According to r²SCAN, IrTc in P-6m2, hexagonal has a net magnetic moment μ of 0.00 Bohr magnetons per atom.

According to r²SCAN, RuMoV2 in F-43m, cubic has a maximum local magnetic moment of 0.76 μ_B, a net magnetization of 0.00 T, an abs(P(EF)) of 49 % and a magnetic energy difference ΔE = E_other − EFM (lowest-energy other order) of -10 meV per magnetic atom.

According to r²SCAN, CaZn2(PO4)2 in P-1 has a ρ of 3.64 g/cc, an E_compound − E_competing phases of -20 meV/atom and a cohesive energy per atom of 5.14 eV per atom.

At the r²SCAN level, the (20-21) facet of Pt6Ca2As3 in P-62m, hexagonal shows a specific surface energy of 1.07 J/m^2.

At the r²SCAN+rVV10 level, the (0001) surface of La2TeBr2 in R-3m shows a specific surface energy of 0.11 J/m^2.

According to HSE, Rb3NbO4 in Pnma has a net magnetic moment μ of 0.00 Bohr magnetons per atom.

According to Boltzmann equation in r²SCAN, RaAlBO3F2 in P-62c, hexagonal has an off-diagonal share of the lattice thermal conductivity at room temperature from r2SCAN Boltzmann transport of 5.72 %, a lattice thermal conductivity anisotropy ratio κ_max/κ_min at room temperature (BTE, r2SCAN) of 1.32, a minimum over directions of the lattice thermal conductivity κl at room temperature from r2SCAN Boltzmann transport of 2.67 W m-1 K-1, an average frequency-normalised phonon linewidth at room temperature (Boltzmann transport, r2SCAN) of 2.56 % and a directionally averaged lattice contribution to the thermal conductivity at room temperature (DFT, r2SCAN) of 3.23 W m-1 K-1.

When ScBO3 (R-3c) is measured, the thermal conductivity is 23 W/(m K) (along c, 300 K, absolute steady-state longitudinal heat flow). According to Boltzmann equation in the hybrid HSE06, calcite-type ScBO3 has an off-diagonal share of the lattice thermal conductivity at room temperature in an HSE06 BTE calculation of 2.17 %, a maximum-to-minimum directional phonon thermal conductivity ratio at room temperature from HSE06 of 1.06, a HSE06 lattice thermal conductivity along the least conductive direction at room temperature of 17.74 W m-1 K-1, a mean fractional phonon linewidth ⟨Γ/ω⟩ at room temperature from HSE06 of 1.1 % and a direction-averaged lattice thermal conductivity κ_lat at room temperature from the HSE06 phonon BTE of 18.42 W m-1 K-1.

According to r²SCAN, the (10-11) facet of Mo2C in P-31m, trigonal has a specific surface energy of 2.78 J/m^2.

At the r²SCAN level, spinel Ti2LiO4 shows an incompressibility of 140 GPa.

According to r²SCAN+U, Fe9Al7O24 in P1 has a formation enthalpy of -2.41 eV per atom.

According to r²SCAN, InNb2S4 in Imm2 has a ρ of 4.58 g/cc, an E_compound − E_competing phases of 19 meV/atom, a cohesive energy per atom of 5.01 eV per atom and a N(EF) of 0.36 per eV per atom.

According to r²SCAN, the (20-23) facet of InCu4Lu in P6_3mc, hexagonal has a specific surface energy of 1.65 J/m^2.

At the ensemble Monte Carlo (on r²SCAN's valleys corrected by HSE06) level, Ga2AlN3 in Imm2 shows a v_drift (electrons, F = 300 kV/cm) of 2.46 10⁷ cm/s.

According to r²SCAN+rVV10, the (11-26) facet of Zr3N2 in R-3c, rhombohedral has a specific surface energy of 2.45 J/m^2.

At the full matrix elements in PBEsol, on HSE06's bands level, GaZn2AgSe4 in I-42m, tetragonal shows a mobility of holes computed using the full matrix elements of 72 cm2/V·s.